Computed values

With HSE06, we obtain for BaAl2O(BO3)2 [P2_1/m, #11] a theoretical VBM–CBM gap of 6.23 eV. Experimentally, BaAl2O(BO3)2 (R32) has an optical gap of 6.19 eV.
With r2SCAN+rVV10, we obtain for CdAlBS4 [I-4, #82] a total magnetic moment per atom of 0.00 μB per atom.